Simulation summary

According to DFT-PBEsol, antifluorite Li2S [Fm-3m] has a polycrystalline shear modulus in the Voigt-Reuss-Hill approximation of 33.78 GPa, a Young's modulus (Voigt–Reuss–Hill average) of 80.07 GPa, an elastic stiffness constant C11 of 86.23 GPa, an elastic stiffness constant C12 of 20.45 GPa and an elastic stiffness constant C44 of 34.39 GPa.
At the PET-OMAD-S (machine-learned potential) level, Mo2WTa [#35] shows a polycrystalline shear modulus in the Voigt-Reuss-Hill approximation of 87.82 GPa, a Young's modulus (Voigt–Reuss–Hill average) of 235.6 GPa, a ν (Hill average) of 0.341, a longitudinal sound speed in the polycrystalline material of 5.014 km/s, a transverse elastic wave velocity in the polycrystal of 2.461 km/s and a θ_D from elastic constants of 327.0 K.
At the DFT-PBEsol level, rock-salt SnTe [#225] shows a polycrystalline shear modulus in the Voigt-Reuss-Hill approximation of 31.56 GPa, a Young's modulus (Voigt–Reuss–Hill average) of 77.55 GPa, an elastic stiffness constant C11 of 139.7 GPa, an elastic stiffness constant C12 of 1.53 GPa, an elastic stiffness constant C44 of 17.53 GPa and a largest normal-mode wavenumber at the simulation cell's Brillouin-zone center of 85.05 cm^-1. In experiments on it, the shear modulus is 20.8 GPa (isotropic average of measured elastic constants), the Young's modulus is 51.2 GPa (ultrasonic pulse echo), the C11 is 112.5 GPa (298 K), the C12 is 7.5 GPa (298 K) and the C44 is 11.72 GPa (298 K).
According to PET-OMat-S (machine-learned potential), TiNbCN [#156] has a polycrystalline shear modulus in the Voigt-Reuss-Hill approximation of 126.9 GPa, a Young's modulus (Voigt–Reuss–Hill average) of 323.3 GPa, an elastic stiffness constant C11 of 398.9 GPa, an elastic stiffness constant C12 of 93.76 GPa, an elastic stiffness constant C13 of 178.6 GPa and an elastic stiffness constant C33 of 492.0 GPa. As measured, TiNbCN (alloy, Fm-3m) has a Young's modulus of 460 GPa (sound velocity).
At the PET-MAD-S 1.6 (machine-learned potential) level, TiZr2NbN4 [P-6m2] shows a polycrystalline shear modulus in the Voigt-Reuss-Hill approximation of 177.8 GPa, a Young's modulus (Voigt–Reuss–Hill average) of 427.6 GPa, an elastic stiffness constant C11 of 487.8 GPa, an elastic stiffness constant C12 of 122.2 GPa, an elastic stiffness constant C13 of 91.78 GPa and an elastic stiffness constant C33 of 571.9 GPa.
According to SevenNet-l3i5 (machine-learned potential), Al4CuRh [#97] has a polycrystalline shear modulus in the Voigt-Reuss-Hill approximation of 21.60 GPa, a Young's modulus (Voigt–Reuss–Hill average) of 61.13 GPa, an elastic stiffness constant C11 of 139.0 GPa, an elastic stiffness constant C12 of 125.5 GPa, an elastic stiffness constant C13 of 93.57 GPa and an elastic stiffness constant C33 of 174.7 GPa.
At the PET-OMAD-S (machine-learned potential) level, LaSe [#225] (in the LaS lattice) shows a polycrystalline shear modulus in the Voigt-Reuss-Hill approximation of 25.41 GPa, a Young's modulus (Voigt–Reuss–Hill average) of 70.85 GPa, an elastic stiffness constant C11 of 270.6 GPa, an elastic stiffness constant C12 of 32.39 GPa, an elastic stiffness constant C44 of 1.40 GPa and a ν (Hill average) of 0.394.
According to DFT-PBEsol, SnGeO4 [#119] ((100) biaxial strain, ε = -3%) has a polycrystalline shear modulus in the Voigt-Reuss-Hill approximation of 59.43 GPa, a Young's modulus (Voigt–Reuss–Hill average) of 161.3 GPa, a strain energy E_s of 23.90 meV/atom, a mean in-plane stress σ_∥ (positive = tensile) of -10.83 GPa and a ν (Hill average) of 0.357.
At the PET-OMAD-S (machine-learned potential) level, Al3Sr2BaGe3H3 [#146] shows a polycrystalline shear modulus in the Voigt-Reuss-Hill approximation of 36.11 GPa, a Young's modulus (Voigt–Reuss–Hill average) of 87.10 GPa, a largest normal-mode wavenumber at the simulation cell's Brillouin-zone center of 1211 cm^-1, an enthalpy of mixing ΔH_mix from the P3m1 end members BaAlGeH and SrAlGeH of 2.070 meV/atom, a ν (Hill average) of 0.206 and a longitudinal sound speed in the polycrystalline material of 4.721 km/s.
At the DFT-PBE level, Ag2BrCl [#123] shows a polycrystalline shear modulus in the Voigt-Reuss-Hill approximation of 8.09 GPa, a Young's modulus (Voigt–Reuss–Hill average) of 22.77 GPa, a largest normal-mode wavenumber at the simulation cell's Brillouin-zone center of 142.1 cm^-1, a ν (Hill average) of 0.407, a longitudinal sound speed in the polycrystalline material of 2.973 km/s and a transverse elastic wave velocity in the polycrystal of 1.176 km/s.
At the PET-OMAD-S (machine-learned potential) level, scheelite-type ZrSiO4 shows a polycrystalline shear modulus in the Voigt-Reuss-Hill approximation of 106.8 GPa, a Young's modulus (Voigt–Reuss–Hill average) of 278.4 GPa, an elastic stiffness constant C11 of 427.6 GPa, an elastic stiffness constant C12 of 186.7 GPa, an elastic stiffness constant C13 of 148.0 GPa and an elastic stiffness constant C33 of 326.6 GPa. Measurements on ZrSiO4 (phase not stated) find a shear modulus of 109 GPa (isotropic average). Measurements on ZrSiO4 (zircon, I41/amd) find a Young's modulus of 165 GPa (ceramic, 298 K).
At the DFT (LDA) level, AlIn2ScN4 [#65] shows a polycrystalline shear modulus in the Voigt-Reuss-Hill approximation of 123.8 GPa, a Young's modulus (Voigt–Reuss–Hill average) of 312.1 GPa, a ν (Hill average) of 0.260, a longitudinal sound speed in the polycrystalline material of 7.504 km/s and a transverse elastic wave velocity in the polycrystal of 4.272 km/s.
At the EAM (force field) level, W2TaTi [#123] shows a polycrystalline shear modulus in the Voigt-Reuss-Hill approximation of 100.8 GPa, a Young's modulus (Voigt–Reuss–Hill average) of 262.1 GPa, an elastic stiffness constant C11 of 366.4 GPa, an elastic stiffness constant C12 of 119.6 GPa, an elastic stiffness constant C13 of 168.1 GPa and an elastic stiffness constant C33 of 322.8 GPa.
According to PET-OMAD-S (machine-learned potential), Nb2HfZrN4 [#187] has a polycrystalline shear modulus in the Voigt-Reuss-Hill approximation of 138.0 GPa, a Young's modulus (Voigt–Reuss–Hill average) of 352.3 GPa, an elastic stiffness constant C11 of 456.6 GPa, an elastic stiffness constant C12 of 165.7 GPa, an elastic stiffness constant C13 of 165.4 GPa and an elastic stiffness constant C33 of 455.7 GPa.
According to PET-MAD-S 1.6+D3(BJ) (machine-learned potential), MgZnSe2 [P3m1] has a polycrystalline shear modulus in the Voigt-Reuss-Hill approximation of 21.31 GPa, a Young's modulus (Voigt–Reuss–Hill average) of 56.58 GPa, an elastic stiffness constant C11 of 84.72 GPa, an elastic stiffness constant C12 of 41.09 GPa, an elastic stiffness constant C13 of 35.27 GPa and an elastic stiffness constant C33 of 99.85 GPa.
At the PET-OMAD-S (machine-learned potential) level, PbF2 [Fm-3m] (at 15 GPa) shows a polycrystalline shear modulus in the Voigt-Reuss-Hill approximation of 18.51 GPa, a Young's modulus (Voigt–Reuss–Hill average) of 53.19 GPa, an elastic stiffness constant C11 of 166.6 GPa, an elastic stiffness constant C12 of 128.2 GPa, an elastic stiffness constant C44 of 18.08 GPa and a ν (Hill average) of 0.437. Experiment gives PbF2 (CaF2 type, Fm-3m) at ambient pressure a C11 of 93.4 GPa (single crystal, 298 K). Experiment gives PbF2 (fluorite, Fm-3m) at ambient pressure a shear modulus of 22.43 GPa (298 K, Hill average of single-crystal elastic constants, resonance), a C12 of 47.2 GPa (single crystal) and a C44 of 24.54 GPa (single crystal). Experiment gives PbF2 (β, Fm-3m) at ambient pressure a Young's modulus of 60.6 GPa and a Poisson's ratio of 0.33.
At the PET-OMat-S (machine-learned potential) level, hexagonal close-packed Y shows a polycrystalline shear modulus in the Voigt-Reuss-Hill approximation of 18.45 GPa, a Young's modulus (Voigt–Reuss–Hill average) of 47.04 GPa, an elastic stiffness constant C11 of 58.27 GPa, an elastic stiffness constant C12 of 20.98 GPa, an elastic stiffness constant C13 of 22.96 GPa and an elastic stiffness constant C33 of 63.25 GPa. Measurements on it find a shear modulus of 25.5 GPa (α), a Young's modulus of 66 GPa, a C11 of 77.9 GPa (hcp, single crystal, 300 K), a C12 of 28.5 GPa (hcp, single crystal, 350 K), a C13 of 20 GPa (α, single crystal) and a C33 of 76.9 GPa.
At the DFT-PBEsol level, rock-salt SrTe [#225] shows a polycrystalline shear modulus in the Voigt-Reuss-Hill approximation of 21.91 GPa, a Young's modulus (Voigt–Reuss–Hill average) of 54.57 GPa, an elastic stiffness constant C11 of 86.50 GPa, an elastic stiffness constant C12 of 10.36 GPa and an elastic stiffness constant C44 of 14.87 GPa.
At the PET-OMAD-S (machine-learned potential) level, Na4HI3 [Pm-3m] shows a polycrystalline shear modulus in the Voigt-Reuss-Hill approximation of 9.91 GPa, a Young's modulus (Voigt–Reuss–Hill average) of 24.90 GPa, a largest normal-mode wavenumber at the simulation cell's Brillouin-zone center of 249.5 cm^-1, a ν (Hill average) of 0.256, a longitudinal sound speed in the polycrystalline material of 3.051 km/s and a transverse elastic wave velocity in the polycrystal of 1.746 km/s.
According to PET-OMAD-S (machine-learned potential), KI [Fm-3m] has a polycrystalline shear modulus in the Voigt-Reuss-Hill approximation of 5.42 GPa, a Young's modulus (Voigt–Reuss–Hill average) of 14.16 GPa, an elastic stiffness constant C11 of 27.89 GPa, an elastic stiffness constant C12 of 4.42 GPa, an elastic stiffness constant C44 of 3.04 GPa and a ν (Hill average) of 0.307. Experimentally, it has a shear modulus of 5.96 GPa (NaCl structure, polycrystal, 298 K, Voigt-Reuss-Hill average of single-crystal constants, from single-crystal elastic constants), a Young's modulus of 15.34 GPa (NaCl structure, polycrystal, 298 K, Voigt-Reuss-Hill average of single-crystal constants, from single-crystal elastic constants), a C11 of 27.4 GPa (single crystal), a C12 of 4.5 GPa (295 K), a C44 of 3.69 GPa (single crystal, 300 K) and a Poisson's ratio of 0.29 (isotropic average of measured elastic constants).
At the DFT-PBEsol level, vacancy-ordered double perovskite Cs2SnBr6 [Fm-3m] shows a polycrystalline shear modulus in the Voigt-Reuss-Hill approximation of 6.16 GPa, a Young's modulus (Voigt–Reuss–Hill average) of 15.60 GPa, an elastic stiffness constant C11 of 16.91 GPa, an elastic stiffness constant C12 of 8.15 GPa, an elastic stiffness constant C44 of 7.75 GPa and a largest normal-mode wavenumber at the simulation cell's Brillouin-zone center of 205.9 cm^-1.
According to DFT-PBEsol, ZnMg3O4 [#139] ((001) biaxial strain, ε = +3.6%) has a polycrystalline shear modulus in the Voigt-Reuss-Hill approximation of 92.90 GPa, a Young's modulus (Voigt–Reuss–Hill average) of 226.0 GPa, an elastic stiffness constant C11 of 181.7 GPa, an elastic stiffness constant C12 of 75.44 GPa and an elastic stiffness constant C13 of 104.6 GPa.
At the PET-OMat-S (machine-learned potential) level, Mg2CaP2 [#164] shows a polycrystalline shear modulus in the Voigt-Reuss-Hill approximation of 40.39 GPa, a Young's modulus (Voigt–Reuss–Hill average) of 97.86 GPa, an elastic stiffness constant C11 of 115.5 GPa, an elastic stiffness constant C12 of 37.83 GPa, an elastic stiffness constant C13 of 27.91 GPa and an elastic stiffness constant C33 of 94.31 GPa.
According to PET-OMAD-S (machine-learned potential), L10 PdCu has a polycrystalline shear modulus in the Voigt-Reuss-Hill approximation of 47.60 GPa, a Young's modulus (Voigt–Reuss–Hill average) of 130.5 GPa, a largest normal-mode wavenumber at the simulation cell's Brillouin-zone center of 239.1 cm^-1 and a ν (Hill average) of 0.370.
At the PET-OMAD-S (machine-learned potential) level, Cu3SbTe4 [#215] shows a polycrystalline shear modulus in the Voigt-Reuss-Hill approximation of 13.98 GPa, a Young's modulus (Voigt–Reuss–Hill average) of 38.26 GPa, an elastic stiffness constant C11 of 62.40 GPa, an elastic stiffness constant C12 of 41.48 GPa, an elastic stiffness constant C44 of 16.98 GPa and a ν (Hill average) of 0.368.
At the PET-OMat-S (machine-learned potential) level, MoWTaC2 [#160] shows a polycrystalline shear modulus in the Voigt-Reuss-Hill approximation of 119.5 GPa, a Young's modulus (Voigt–Reuss–Hill average) of 313.8 GPa, an elastic stiffness constant C11 of 452.9 GPa, an elastic stiffness constant C12 of 163.9 GPa, an elastic stiffness constant C13 of 211.6 GPa and an elastic stiffness constant C33 of 439.8 GPa.
At the DFT-PBEsol level, Al3ScN4 [#221] shows a polycrystalline shear modulus in the Voigt-Reuss-Hill approximation of 194.6 GPa, a Young's modulus (Voigt–Reuss–Hill average) of 460.1 GPa, a largest normal-mode wavenumber at the simulation cell's Brillouin-zone center of 699.5 cm^-1, an enthalpy of mixing ΔH_mix from the Fm-3m end members ScN and AlN of 157.6 meV/atom, a ν (Hill average) of 0.182 and a longitudinal sound speed in the polycrystalline material of 11.03 km/s.
At the DFT-PBEsol level, ZnHg3S4 [P-43m] shows a polycrystalline shear modulus in the Voigt-Reuss-Hill approximation of 19.03 GPa, a Young's modulus (Voigt–Reuss–Hill average) of 51.95 GPa, a largest normal-mode wavenumber at the simulation cell's Brillouin-zone center of 291.1 cm^-1, an enthalpy of mixing ΔH_mix from the F-43m end members ZnS and HgS of 12.37 meV/atom, a ν (Hill average) of 0.365 and a longitudinal sound speed in the polycrystalline material of 3.590 km/s.
At the PET-OMAD-S (machine-learned potential) level, CaSr3O4 [#221] shows a polycrystalline shear modulus in the Voigt-Reuss-Hill approximation of 61.25 GPa, a Young's modulus (Voigt–Reuss–Hill average) of 150.9 GPa, a largest normal-mode wavenumber at the simulation cell's Brillouin-zone center of 333.1 cm^-1, an enthalpy of mixing ΔH_mix from the Fm-3m end members SrO and CaO of 33.52 meV/atom, a ν (Hill average) of 0.232 and a longitudinal sound speed in the polycrystalline material of 6.085 km/s.
According to DFT-PBEsol, zinc-blende GaSb [F-43m] (-1% biaxial strain in the (110) plane) has a polycrystalline shear modulus in the Voigt-Reuss-Hill approximation of 31.15 GPa, a Young's modulus (Voigt–Reuss–Hill average) of 78.69 GPa, a strain energy E_s of 2.084 meV/atom, a mean in-plane stress σ_∥ (positive = tensile) of -1.105 GPa, a ν (Hill average) of 0.263 and a longitudinal sound speed in the polycrystalline material of 4.139 km/s. Experiment gives unstrained GaSb (F-43m) a shear modulus of 34.2 GPa (isotropic average of measured elastic constants), a Young's modulus of 85 GPa (polycrystal, 298 K) and a longitudinal speed of sound of 4.3 km/s. Experiment gives unstrained GaSb (sphalerite, F-43m) a Poisson's ratio of 0.3.
At the DFT-PBEsol level, zinc-blende SnSi shows a polycrystalline shear modulus in the Voigt-Reuss-Hill approximation of 38.26 GPa, a Young's modulus (Voigt–Reuss–Hill average) of 95.05 GPa, a largest normal-mode wavenumber at the simulation cell's Brillouin-zone center of 343.2 cm^-1, a ΔE_mix vs. Fd-3m Sn and Fd-3m Si of 139.8 meV/atom, a ν (Hill average) of 0.242 and a longitudinal sound speed in the polycrystalline material of 4.988 km/s.
According to CHGNet 0.3.0 (machine-learned potential), Au2Lu [#139] has a polycrystalline shear modulus in the Voigt-Reuss-Hill approximation of 17.43 GPa, a Young's modulus (Voigt–Reuss–Hill average) of 49.46 GPa, an elastic stiffness constant C11 of 104.5 GPa, an elastic stiffness constant C12 of 87.84 GPa, an elastic stiffness constant C13 of 95.23 GPa and an elastic stiffness constant C33 of 200.8 GPa.